DFT results

According to PBEsol, B20 NiSi has a density of states N(E) averaged over approximately EF ± 0.2 eV of 0.342 states/eV per atom.
According to PBEsol, PbSi4C3Ge2 (space group P3m1, trigonal) has a crystallographic density Dx of 5.613 g/cm^3, a lattice parameter along the a axis of 3.144 Å and a c of 17.31 Å.
According to r²SCAN, ordered Mg0.5Zn0.5O (space group P-4m2, tetragonal) (biaxial ε∥ = -1.6%, (110) plane) has a me* of 0.29 m₀.
At the vdW-DF level, Sn3PtS8 (space group R-3m, rhombohedral) (biaxial ε∥ = +1.6%, (0001) plane) shows a wavenumber of the lowest-lying optical phonon at the Brillouin zone centre (negative if imaginary) of 65.41 cm^-1.
At the PET-MAD-S 1.6 (machine-learned potential) level, GaZn (space group P4/mmm, tetragonal) shows a V/N of 16.6 Å^3/atom.
According to PBE, Fe4Pd (space group I4/mmm, tetragonal) has a density of states N(E) averaged over approximately EF ± 0.2 eV of 0.961 states/eV per atom, a spin polarization near EF of -65.98 % and a maximum atom-resolved spin moment of 2.850 Bohr magnetons.
At the r²SCAN level, CuAl3 (space group P4/mmm, tetragonal) shows a density of states N(E) averaged over approximately EF ± 0.2 eV of 0.282 states/eV per atom, a Hill shear modulus of 61.05 GPa, an E_Hill of 153.7 GPa, an energy per atom referenced to the C2/m structure of -47.44 meV atom⁻¹, a Poisson's ratio (Voigt–Reuss–Hill average) of 0.259 and a vL (polycrystal) of 6.753 km s⁻¹.
According to PBE+D3(BJ), NbAs2 (space group I4/mmm, tetragonal) (with the lattice vectors of WAs2) has an average nearest-neighbor distance ⟨dNN⟩ of 2.695 Å and a mean bond length between the Nb site and its 8 nearest neighbours of 2.695 Å.
According to r²SCAN, Na2Au (space group I4/mcm, tetragonal) has a V/N of 24.9 Å^3/atom. In the lab, it shows a volume of 25.31 Å³/atom (diffraction).
According to CHGNet 0.3.0 (machine-learned potential), ZrMoP (space group P-62m, hexagonal) (biaxial ε∥ = +1.6%, (0001) plane) has a V/N of 16.2 Å^3/atom.
According to PBEsol, Mn2AuIn (space group P4/mmm) has an E_form of 0.10 eV atom⁻¹.
According to PBE, Sn2MgIn (space group Fm-3m, cubic) has a computed bandgap of 0.00 eV.
According to vdW-DF2, TiTaW2Mo4 (space group P4/mmm, tetragonal) (biaxial ε∥ = +2.25%, (001) plane) has a density of states N(E) averaged over approximately EF ± 0.2 eV of 0.668 states/eV per atom, an energy relative to the unstrained structure of 21.25 meV atom⁻¹ and an average in-plane normal stress (+ tensile, − compressive) of 8.422 GPa.
At the PET-MAD-S 1.6 (machine-learned potential) level, GeVCSn (space group Pmm2) shows an E_form of 0.50 eV atom⁻¹.
According to PBE, CoNi3Si8 (space group Pm-3m, cubic) (biaxial ε∥ = +0.5%, (001) plane) has a V/N of 13.2 Å^3/atom.
According to PBE, SnSi5 (space group P3m1, trigonal) (with the lattice vectors of GeSi5) has a compression modulus of 103 GPa.